DFT results

* TaTiN2 in Pmm2: DFT-LDA density of states within about 0.4 eV of the Fermi energy 0.572 states/eV per atom, maximum local spin moment 0.000 Bohr magnetons
* NbTa3O8 in Immm: LAK computed energy gap 0.0 eV
* Sc3Ta3Al2N2 in Amm2, +3% uniaxial strain along [100]: MACE-MPA-0 (machine-learned potential) energy difference ΔE with respect to the unstrained lattice 6.387 meV per atom, applied uniaxial stress (σ > 0 for tension) 4.318 GPa
* chalcopyrite CuGaSe2 in I-42d, -1.2% biaxial strain in the (001) plane: r2SCAN meta-GGA lattice parameter a 5.543 Å, unit-cell parameter c 11.25 Å, theoretical density 5.594 g/cm³, average nearest-neighbor distance 2.405 Å, shortest Ga–X distance (X in the first shell) 2.427 Å, maximum distance from Ga to its first-shell neighbors 2.427 Å [experiment: unstrained CuGaSe2 (I-42d): a = 5.618 Å; unstrained CuGaSe2 (chalcopyrite, I-42d): density = 5.56 g/cm³]
* NaI in Pm-3m: DFT-LDA atomic volume 30 Å^3/atom [experiment: NaI (Fm-3m): volume = 33.90 Å³/atom (diffraction)]
* VSnS4 in Cmmm: AM05 lowest Γ-point phonon frequency excluding acoustic modes (imaginary reported as negative) -71.48 cm⁻¹
* Ge3SiO8 in P2, -1% biaxial strain in the (001) plane: r2SCAN meta-GGA (remark: doubtful) orientationally averaged effective hole mass (harmonic average) 1.022 m_0
* TiSSe in R3m: PBE+D3(BJ) average v_F 1.918 10⁵ m/s